Calculated properties

Compound; Space group; System; expt.; Functional; Remark; Result
MgZn3O4; P3m1; Cu substituting for Mg, 1 in 4; -; DFT-PBEsol; -; substitution energy 5.08 eV
InN6Sc2Y3; #10; neutral Sc vacancy, periodic cell with 24 atoms; -; DFT-PBEsol; doubtful: the moment doesn't fit the electron count, so bands are partly filled on this k-mesh; "net spin moment of the cell 2.011 μB; largest spin moment on one atom 0.198 μB"
SSeW; #164; 2D slab, 1-layer; -; DFT-r2SCAN; doubtful; mean electron mass 0.36 electron masses
TiSiC2; P63mc; neutral H interstitial, 32-atom cell; -; DFT-HSE06; -; "calculated widest gap near the Fermi level 1.594 eV; calculated gap between filled and empty levels 0.000 eV"
ordered In0.5Al0.5P0.5As0.5; #156; (11-20) surface plane, 8.2 Å thick film; -; rev-vdW-DF2; -; electron affinity 4.00 eV
zinc-blende indium antimonide; -; (110) surface plane, 6.9 Å thick film; -; optB88-vdW; doubtful: it includes the strain energy of another functional's geometry; surface energy 0.51 J/m²
NbS2Se2W; #156; substitutional Sb on the Nb site, 1 of 4 replaced; -; PBE+D3(BJ); -; density of states within about 0.4 eV of the Fermi level 0.274 states/eV per atom
ordered Ta0.5Nb1.5VC3; #12; (100) surface plane, 13.8 Å thick film; -; SevenNet-0 (machine-learned potential); -; surface energy 2.64 J/m²
ZrHf2CN2; C2; -; -; DFT-PBE; -; volume 12.2 Å³ per atom
ordered In0.25Al0.25Ga0.5As0.75Sb0.25; #8; -; -; DFT-PBEsol; -; energy of formation -0.25 eV per atom
N3Ti2Zr; #164; (10-10) surface plane, 10.6 Å thick film; -; DFT-r2SCAN; -; surface energy 2.65 J/m²
BaClP; #9; -; -; DFT-PBEsol; without LO-TO splitting; top optical phonon 293 cm⁻¹
ZrMoS4; P-6m2; P substituting for S (next to 3 Mo), 1 in 16; -; PBE+D3(BJ); -; density of states within about 0.4 eV of the Fermi level 0.266 states/eV per atom
Y3InN4; R-3m; -; -; DFT-HSE06; -; "calculated widest gap near the Fermi level 1.894 eV; calculated gap between filled and empty levels 1.894 eV"
C2TiW; #166; (11-20) surface plane, 9.1 Å thick film; -; DFT-PBEsol; -; work function 4.30 eV
GaInS3; #155; -; GaInS3 (P61): band gap 2.73 eV (imaging spectroscopic ellipsometry); LAK; doubtful: the k-points may have missed a band edge, or a crossing of bands; "calculated widest gap near the Fermi level 1.627 eV; calculated gap between filled and empty levels 1.627 eV"
AlB2N3; #119; substitutional Si on the Al site, 1 of 5 replaced; -; DFT-PBEsol; -; substitution energy 2.06 eV
ordered Nb3Al0.5Ga0.5; #200; neutral Al-on-Nb antisite, periodic cell with 32 atoms; -; DFT-PBEsol; -; density of states within about 0.4 eV of the Fermi level 1.032 states/eV per atom
LiScSn; #216; neutral Sc vacancy, pure-element reservoirs, 24-atom supercell; -; TPSS; doubtful: it includes the strain energy of another functional's geometry; defect formation energy 0.57 eV
ordered Ge0.8Si0.2; #12; (100) surface plane, d_slab = 5.7 Å, hydrogen termination; -; DFT-PBEsol; -; surface energy relative to the bulk and H2 molecules 0.411 J/m²
CNNbZr; #156; (11-20) surface plane, 9.4 Å thick film; -; DFT-PBE; doubtful: it includes the strain energy of another functional's geometry; surface energy 3.08 J/m²
niobium phosphide; #109; -; a = 3.334, c = 11.378 Å (β, NbAs type); DFT (LDA); -; "lattice constant a 3.300 Å; lattice constant c 11.22 Å"
pyrite-type platinum dibismuthide; #205; (001) surface plane, 10.1 Å thick film; -; DFT-PBE; doubtful: it includes the strain energy of another functional's geometry; surface energy 0.56 J/m²
zinc-blende gallium phosphide; -; -; formation enthalpy -102 kJ/mol, or -0.529 eV/atom (cubic); WC; -; energy of formation -0.39 eV per atom